First-principles data

Within HSE06, a neutral interstitial O atom (O_i) in MgCdHg2Se4 (P3m1) (32-atom cell) is found to have a theoretical largest gap near E_F of 0.848 eV and a theoretical E_LUMO − E_HOMO of 0.848 eV. A Rb substitutional on Ba (Rb_Ba) (10-fold site) in Ba4B2N4O (Cmce) (1 in 16) was studied in vdW-DF-C09, where its theoretical largest gap near E_F equals 2.881 eV and its theoretical E_LUMO − E_HOMO equals 0.000 eV. A Mo substitutional on Ni (Mo_Ni) in BaNiO3 (barium nickel trioxide) (P63mc) (1 in 6) was studied in HSE06, where its theoretical largest gap near E_F equals 2.785 eV, its theoretical E_LUMO − E_HOMO equals 2.785 eV, its net magnetic moment of the simulation cell (spin only) equals 2 μ_B and its maximum local spin moment equals 1.635 μ_B. Within RS-DDH, RhF3 (rhodium(III) fluoride) (Fd-3m) is found to have a theoretical largest gap near E_F of 4.112 eV and a theoretical E_LUMO − E_HOMO of 4.112 eV. RbAg3Br6 (P1) was studied in HSE06, where its theoretical largest gap near E_F equals 2.507 eV. A Li substitutional on Mg (Li_Mg) (site 1 of 5) in Mg5Zn3O8 (P3m1) (1 in 15) was studied in HSE06, where its theoretical largest gap near E_F equals 3.106 eV, its theoretical E_LUMO − E_HOMO equals 0.229 eV, its net magnetic moment of the simulation cell (spin only) equals 1 μ_B and its maximum local spin moment equals 0.224 μ_B. As measured, Si3N4 (P31c) has an optical gap of 5.6 eV (powder, diffuse reflectance edge). α-trisilicon tetranitride was studied in TASK, where its theoretical largest gap near E_F equals 6.286 eV and its theoretical E_LUMO − E_HOMO equals 6.286 eV. A neutral Hf-on-Ni antisite (7-fold site) in HfNiSi (R-3m) (36-atom cell) was studied in HSE06, where its theoretical largest gap near E_F equals 0.206 eV and its theoretical E_LUMO − E_HOMO equals 0.206 eV. Within HSE06, a neutral O monovacancy (V_O) (1-fold site) in a sheet of CoTeMoO6 (36-atom cell) (remark: not the ground state) is found to have a theoretical largest gap near E_F of 1.793 eV, a theoretical E_LUMO − E_HOMO of 1.793 eV, a net magnetic moment of the simulation cell (spin only) of 12 μ_B and a maximum local spin moment of 2.696 μ_B. Within HISS, a Co substitutional on Fe (Co_Fe) in eldfellite (NaFeS2O8) (1 in 4) (remark: not the ground state) is found to have a theoretical largest gap near E_F of 3.220 eV, a theoretical E_LUMO − E_HOMO of 3.220 eV, a net magnetic moment of the simulation cell (spin only) of 19 μ_B and a maximum local spin moment of 4.286 μ_B. Within rVV10, a neutral O monovacancy (V_O) (2-fold site) in CaP2O4H4 (C2/c) (44-atom cell) is found to have a theoretical largest gap near E_F of 3.826 eV and a theoretical E_LUMO − E_HOMO of 3.826 eV. Within r2SCANh, a Hg substitutional on Tl (Hg_Tl) in TlGaF6 (R-3) (1 in 4) is found to have a theoretical largest gap near E_F of 3.188 eV, a theoretical E_LUMO − E_HOMO of 0.000 eV, a net magnetic moment of the simulation cell (spin only) of 1 μ_B and a maximum local spin moment of 0.319 μ_B. Within HSE12s, InGaAl2Sb4 (I-4) (remark: doubtful: the step to a band edge, which was taken from another method's bands, may not hold here) is found to have a theoretical largest gap near E_F of 1.302 eV and a theoretical E_LUMO − E_HOMO of 1.302 eV. A vanadium substitutional on Sn in a sheet of HfSnPtSe6 (1 in 4) was studied in HSE06 (remark: doubtful: the moment doesn't fit the electron count, so bands are partly filled on this k-mesh), where its theoretical largest gap near E_F equals 1.385 eV, its theoretical E_LUMO − E_HOMO equals 0.000 eV, its net magnetic moment of the simulation cell (spin only) equals 2 μ_B and its maximum local spin moment equals 1.889 μ_B. Within PBE0, a neutral interstitial Ar atom (Ar_i) in CdIn4Sb4Se (Cm) (30-atom cell) is found to have a theoretical largest gap near E_F of 1.021 eV and a theoretical E_LUMO − E_HOMO of 1.021 eV. Measurements on undoped GeS2 (amorphous) find an optical gap of 3.2 eV (298 K, approximate). Within HSE06, a Se substitutional on S (Se_S) (site 7 of 12) in GeS2 (germanium disulphide) (Pc) (1 in 24) is found to have a theoretical largest gap near E_F of 3.459 eV and a theoretical E_LUMO − E_HOMO of 3.459 eV. Within r2SCAN, Zn substituting for Co in La2CoAlO6 (R-3) (1 in 4) (remark: doubtful: the cells may be in different spin or electronic states, so their differences needn't come from the stated change) is found to have a theoretical largest gap near E_F of 1.238 eV. Experimentally, undoped ZnSe (F-43m) has a band gap of 2.7 eV (bulk). A Ru substitutional on Zn (Ru_Zn) in ZnSe (zinc monoselenide) (1 in 16) was studied in HSE06, where its theoretical largest gap near E_F equals 1.235 eV and its theoretical E_LUMO − E_HOMO equals 0.000 eV. A neutral interstitial Li atom (Li_i) in LaOH (R-3m) (24-atom cell) was studied in LDA, where its theoretical largest gap near E_F equals 2.294 eV and its theoretical E_LUMO − E_HOMO equals 0.000 eV. Within HSE06, a Mn substitutional on Ti (Mn_Ti) (site 1 of 2) in La2Ti2SiO9 (C2/m) (1 in 4) is found to have a theoretical largest gap near E_F of 3.679 eV, a theoretical E_LUMO − E_HOMO of 3.679 eV, a net magnetic moment of the simulation cell (spin only) of 3 μ_B and a maximum local spin moment of 2.700 μ_B. A Ti substitutional on Sc (Ti_Sc) in a sheet of ScSe2 (1 in 12) was studied in HISS, where its theoretical largest gap near E_F equals 1.600 eV, its theoretical E_LUMO − E_HOMO equals 1.600 eV, its net magnetic moment of the simulation cell (spin only) equals 1 μ_B and its maximum local spin moment equals 0.369 μ_B. HfSn3O8 (Cm) was studied in OFR2, where its theoretical largest gap near E_F equals 2.490 eV and its theoretical E_LUMO − E_HOMO equals 2.490 eV. Within r2SCAN, a neutral P monovacancy (V_P) (site 3 of 7) in Ga3Al5P7As (R3m) (48-atom cell) is found to have a theoretical largest gap near E_F of 0.554 eV and a theoretical E_LUMO − E_HOMO of 0.000 eV. Within DSH, a neutral O monovacancy (V_O) (site 3 of 3) in Y3PO3 (P-1) (28-atom cell) is found to have a theoretical largest gap near E_F of 1.565 eV and a theoretical E_LUMO − E_HOMO of 1.565 eV. Pb substituting for Ga in GaAl2Sb3 (P2) (1 in 4) was studied in HSE06, where its theoretical largest gap near E_F equals 0.334 eV and its theoretical E_LUMO − E_HOMO equals 0.000 eV. A neutral O monovacancy (V_O) (site 3 of 3) in BaGeAs2O8 (C2/m) (36-atom cell) was studied in HSE06, where its theoretical largest gap near E_F equals 3.957 eV and its theoretical E_LUMO − E_HOMO equals 3.957 eV. Measurements on undoped Li2CdGeS4 (Pmn21) find an optical gap of 3.15 eV (powder, direct, diffuse reflectance). A neutral Li antisite on the Ge site (Li_Ge) in wurtzite-stannite Li2CdGeS4 (32-atom cell) was studied in r2SCAN+D3(BJ)-ATM (remark: doubtful), where its theoretical largest gap near E_F equals 0.666 eV. Ga2Al4P5Se (Cm) (close pair) was studied in r2SCAN-L, where its theoretical largest gap near E_F equals 1.556 eV and its theoretical E_LUMO − E_HOMO equals 0.000 eV. Within HSE06, Si substituting for Bi in Li2AgBiCl6 (R3) (1 in 4) is found to have a theoretical largest gap near E_F of 1.920 eV, a theoretical E_LUMO − E_HOMO of 1.684 eV, a net magnetic moment of the simulation cell (spin only) of 1 μ_B and a maximum local spin moment of 0.331 μ_B. Within HSE06+D3(BJ), Se substituting for O (2-fold site) in CuSO3 (C2/m) (1 in 18) (remark: doubtful) is found to have a theoretical largest gap near E_F of 2.408 eV. A neutral Bi vacancy in Mg2GaBiO6 (R3) (40-atom cell) was studied in HSE06, where its theoretical largest gap near E_F equals 1.292 eV, its theoretical E_LUMO − E_HOMO equals 0.515 eV, its net magnetic moment of the simulation cell (spin only) equals 5 μ_B and its maximum local spin moment equals 0.691 μ_B. PbSnSSe (Cm) was studied in GW (G0W0@r2SCAN), where its theoretical largest gap near E_F equals 0.995 eV and its theoretical E_LUMO − E_HOMO equals 0.995 eV.